Calculated properties

According to r2SCAN meta-GGA, tetragonal Pd2CuSn in No. 123 has a density of states within about 0.2 eV of the Fermi level of 0.567 states/eV per atom.
At the DFT-LDA level, cubic PdGa in No. 221 shows a density of states within about 0.2 eV of the Fermi level of 0.323 states/eV per atom, a mean Fermi velocity of 8.942 10⁵ m/s, a shear modulus (Hill average) of 30.68 GPa, a Young's modulus (Hill average) of 86.98 GPa, an elastic constant C11 of 195.3 GPa and an elastic constant C12 of 165.9 GPa.
As measured, unstrained MnGa4 (cubic PtHg4 type, Im-3m) has an ordered moment of 0.8 μB (for Mn, 1.5 K, neutron powder diffraction). According to r2SCAN meta-GGA, MnGa4 in Im-3m (-1% biaxial strain in the (110) plane) (remark: not the ground state) has a density of states within about 0.2 eV of the Fermi level of 0.280 states/eV per atom, a spin polarisation near the Fermi level of 66.46 %, a largest spin moment on one atom of 1.108 μB, an orbital moment of the most magnetic element of -0.005 μB, an energy relative to the unstrained cell of 2.375 meV/atom and a mean in-plane stress, positive in tension of -2.260 GPa.
According to DFT-LDA, tetragonal TiIr has a density of states within about 0.2 eV of the Fermi level of 0.997 states/eV per atom and a mean Fermi velocity of 4.363 10⁵ m/s.
According to GGA-PBEsol, trigonal YSc2S3 in No. 164 has a density of states within about 0.2 eV of the Fermi level of 0.476 states/eV per atom, a shear modulus (Hill average) of 55.80 GPa, a Young's modulus (Hill average) of 142.7 GPa, an elastic constant C11 of 177.9 GPa, an elastic constant C12 of 55.87 GPa and an elastic constant C13 of 87.58 GPa.
At the HSE06 hybrid DFT level, hexagonal YNi3Si2 in No. 191 (on the lattice of YRh3Si2) shows a density of states within about 0.2 eV of the Fermi level of 0.282 states/eV per atom, a spin polarisation near the Fermi level of 20.75 % and a largest spin moment on one atom of 0.520 μB.
At the r2SCAN meta-GGA level, cubic IrRh7 in No. 225 shows a density of states within about 0.2 eV of the Fermi level of 1.258 states/eV per atom, a shear modulus (Hill average) of 175.2 GPa, a Young's modulus (Hill average) of 438.8 GPa, an elastic constant C11 of 472.4 GPa, an elastic constant C12 of 206.3 GPa and an elastic constant C44 of 210.7 GPa.
According to HLE17, orthorhombic Nb3W2Mo3 in No. 71 (+2% biaxial strain in the (001) plane) has a density of states within about 0.2 eV of the Fermi level of 0.540 states/eV per atom.
At the r2SCAN meta-GGA level, monoclinic La4AgAuSi4 in No. 8 shows a density of states within about 0.2 eV of the Fermi level of 0.575 states/eV per atom.
At the r²SCAN-L level, tetragonal ScTiRh2 in No. 123 shows a density of states within about 0.2 eV of the Fermi level of 0.723 states/eV per atom and a mean Fermi velocity of 3.375 10⁵ m/s.
At the r2SCAN meta-GGA level, monoclinic AuSn4InSb4 in No. 3 (at 3 GPa) (remark: doubtful: this method may have relaxed the cell to another structure than the given one) shows a density of states within about 0.2 eV of the Fermi level of 0.420 states/eV per atom.
According to revTPSS, orthorhombic Ti4PdCu in No. 65 has a density of states within about 0.2 eV of the Fermi level of 0.631 states/eV per atom.
According to r2SCAN meta-GGA, orthorhombic CuPtNi2Al2 in No. 38 (+1.6% uniaxial strain along [001]) has a density of states within about 0.2 eV of the Fermi level of 0.414 states/eV per atom, an energy relative to the unstrained cell of 1.368 meV/atom and a uniaxial stress, positive in tension of 2.193 GPa.
At the GGA-PBEsol level, a sheet of NbS2 (+1% uniaxial strain in its plane, at right angles to a shortest lattice vector) shows a density of states within about 0.2 eV of the Fermi level of 0.611 states/eV per atom, an energy relative to the unstrained cell of 0.623 meV/atom and a uniaxial stress, positive in tension of 0.829 N/m.
At the DFT-LDA level, HfZr4N5 in I4/mmm (-2.4% biaxial strain in the (001) plane) shows a density of states within about 0.2 eV of the Fermi level of 0.294 states/eV per atom, an energy relative to the unstrained cell of 31.00 meV/atom and a mean in-plane stress, positive in tension of -19.55 GPa.
According to r²SCAN+rVV10, WOBr3 in C2/m has a density of states within about 0.2 eV of the Fermi level of 0.889 states/eV per atom.
At the HSE06 hybrid DFT level, monoclinic Y4SnWS2 in No. 10 shows a density of states within about 0.2 eV of the Fermi level of 0.405 states/eV per atom, a shear modulus (Hill average) of 40.29 GPa, a Young's modulus (Hill average) of 103.7 GPa, a Poisson's ratio (Hill average) of 0.286, a longitudinal speed of sound in a polycrystal of 4.596 km/s and a transverse speed of sound in a polycrystal of 2.515 km/s.
According to optB86b-vdW, hexagonal W2Cu in No. 194 (on the lattice of V2Cu) has a density of states within about 0.2 eV of the Fermi level of 0.493 states/eV per atom.
At the mBEEF level, BaRhIrSn2 in I-4m2 (+2.4% biaxial strain in the (100) plane) shows a density of states within about 0.2 eV of the Fermi level of 0.345 states/eV per atom.
According to HSE06 hybrid DFT, Mg2PtPd3 in Cmmm has a density of states within about 0.2 eV of the Fermi level of 0.291 states/eV per atom.
According to HSE06 hybrid DFT, Ta2GaC MAX phase has a density of states within about 0.2 eV of the Fermi level of 0.292 states/eV per atom.
At the DFT-LDA level, trigonal Ti6O in No. 162 (+1% uniaxial strain along [0001]) shows a density of states within about 0.2 eV of the Fermi level of 0.794 states/eV per atom.
At the GGA-PBEsol level, cubic Ca6In2O in No. 225 (+2% biaxial strain in the (110) plane) shows a density of states within about 0.2 eV of the Fermi level of 1.051 states/eV per atom, an energy relative to the unstrained cell of 4.668 meV/atom and a mean in-plane stress, positive in tension of 1.502 GPa.
At the rev-vdW-DF2 level, monoclinic Cu2HgPbSeTe3 in No. 8 shows a density of states within about 0.2 eV of the Fermi level of 0.297 states/eV per atom.
According to HSE06 hybrid DFT, tetragonal Ti3V2C3N2 in No. 139 has a density of states within about 0.2 eV of the Fermi level of 0.330 states/eV per atom.
According to optB88-vdW, monoclinic In4SSeTe4 in No. 8 has a density of states within about 0.2 eV of the Fermi level of 0.221 states/eV per atom.
According to r²SCAN+rVV10, trigonal Zr6CO2 in No. 162 has a density of states within about 0.2 eV of the Fermi level of 0.778 states/eV per atom.
At the GGA-PBEsol level, orthorhombic Cu2GeTe3 in No. 71 shows a density of states within about 0.2 eV of the Fermi level of 0.474 states/eV per atom.
According to GGA-PBEsol, Sc4AsTe4 in C2/m has a density of states within about 0.2 eV of the Fermi level of 0.312 states/eV per atom, a shear modulus (Hill average) of 37.81 GPa, a Young's modulus (Hill average) of 92.01 GPa, a Poisson's ratio (Hill average) of 0.217, a longitudinal speed of sound in a polycrystal of 4.321 km/s and a transverse speed of sound in a polycrystal of 2.599 km/s.
According to revTPSS, monoclinic TiNbAl6 in No. 12 has a density of states within about 0.2 eV of the Fermi level of 0.333 states/eV per atom.
At the HSE06 hybrid DFT level, cubic AsTe in No. 225 (+1% uniaxial strain along [001]) shows a density of states within about 0.2 eV of the Fermi level of 0.472 states/eV per atom, a mean Fermi velocity of 16.30 10⁵ m/s, an energy relative to the unstrained cell of 0.828 meV/atom and a uniaxial stress, positive in tension of 1.302 GPa.
At the rVV10 level, tetragonal WAs in No. 129 shows a density of states within about 0.2 eV of the Fermi level of 0.548 states/eV per atom and a mean Fermi velocity of 5.770 10⁵ m/s.